Calculated properties

Crystal  Space group  experiment  Method  Remark  Result
Cd₅Te₄Cl₂  R3m  -  r2SCAN+rVV10  or more  effective hole mass m_h* along the direction of largest mass 50 m_0
Li₂CaMgCl₆  C2/c  -  r2SCAN, of the electrons alone, at long wavelengths  -  refraction index 1.612; birefringence magnitude 0.025
RbBS₈  C2  -  DFT (LDA)  -  attenuation length at a wavelength of 30.4 nm from time-dependent DFT 152.2 nm; attenuation length at a wavelength of 58.4 nm from time-dependent DFT 13.5 nm; TD-DFT reflectivity R at λ = 30.4 nm 0.32 %; TD-DFT reflectivity R at λ = 58.4 nm 9.1 %; ratio of the absorption depth at 30.4 nm to that at 58.4 nm 11.3
Ca₂BeAs₂  Ibam  -  GW (G0W0@r2SCAN)  -  computed electronic band gap 1.75 eV
PbTa₂O₆  P4/m  -  hybrid DFT (HSE06)  -  net magnetic moment μ 0.00 Bohr magnetons per atom
RbAlF₄  P4/mbm  -  DFT (r2SCAN)  without LO-TO splitting  ω_max(Γ) 678 cm^-1
Cd2AlSbSe2  Pmn21  -  hybrid DFT (HSE06)  -  net magnetic moment μ 0.00 Bohr magnetons per atom
Re₂Os₄AlB₅  P-6m2  -  time-dependent r2SCAN  -  main peak position of the TDDFT energy-loss function 28.0 eV
Zn2P2S6  C2/m  -  DFT (r2SCAN)  -  average hole effective mass (r2SCAN) 0.76 m_0; electron effective mass for density of states calculations 0.37 m_0; effective electron mass m_n* in the direction of lowest mass 0.26 m_0; maximum directional electron effective mass 0.84 m_0; interband spacing to the next-higher band at the electron band edge 1.15 eV; m*_DOS,h 1.65 m_0
BaIr₂In₉  P6/mmm  -  DFT-PBEsol  -  density 8.86 g/cc; D(E_F) 0.17 per eV per atom
Cs₃Pb₂I₂Br₅  I4/mmm  -  r2SCAN+rVV10  -  net magnetic moment μ 0.00 Bohr magnetons per atom
SrPb(TeO₃)₂  Pm  -  DFT (r2SCAN)  -  optical permittivity ε_opt 4.46; lowest Γ-point optical vibrational wavenumber 38 cm^-1; frequency of the highest optical mode at the Γ point (LO–TO splitting included) 755 cm^-1; minimum eigenvalue of the static dielectric tensor 14.57
Hg₃I₂Br  I4/mmm  -  r2SCAN+rVV10  -  computed direct gap E_g^dir 2.06 eV
Na3TbCl6  R3  -  DFT (r2SCAN)  -  maximum thickness-mode coupling k_t² for longitudinal bulk acoustic waves 0.0 %; largest d_33 over all crystal orientations 1.6 pC/N; largest e_33 over all crystal orientations 0.03 C/m2; max. clamped-film piezoelectric constant e31,f 0.07 C/m2; maximum longitudinal piezoelectric voltage coefficient 30.2 mV m/N; (e31,f²/ε)_max 0.1 GPa
NaAgAs₂Te₄  R-3m  -  r2SCAN+rVV10  -  lowest Γ-point optical vibrational wavenumber -34 cm^-1; frequency of the highest optical mode at the Γ point (LO–TO splitting included) 193 cm^-1
KZr₃C₂O₂  R-3m  -  DFT-PBEsol  -  density 5.71 g/cc; D(E_F) 0.12 per eV per atom
Hf₂Ta₃Pd  P4/mmm  -  DFT (r2SCAN)  -  E_form -0.23 eV/atom
Cs₂W₂O₇  P-3m1  -  DFT (r2SCAN)  -  net magnetic moment μ 0.00 Bohr magnetons per atom
SrLa₄Ti₄O₁₅  P3c1  SrLa4Ti4O15 (P-3c1): band gap 3.82 eV (powder, diffuse reflectance onset)  DD-RSH-CAM with spin-orbit coupling  -  computed electronic band gap 5.57 eV
Nb₃B₄  Immm  -  DFT (r2SCAN)  -  E_form -0.84 eV/atom
Y2CCl3  C2/m  -  r2SCAN+D4  -  volume 24.1 Å³/atom
ScZn₃  P6₃/mmc  -  r2SCAN+rVV10  -  net magnetic moment μ 0.00 Bohr magnetons per atom
AlGe2HTe  P3m1  -  hybrid DFT (HSE06)  -  computed electronic band gap 1.77 eV
BaAuGe  Fmm2  -  phonons alone in r2SCAN, at 300 K  -  r2SCAN electron mean free path at room temperature 4.3 nm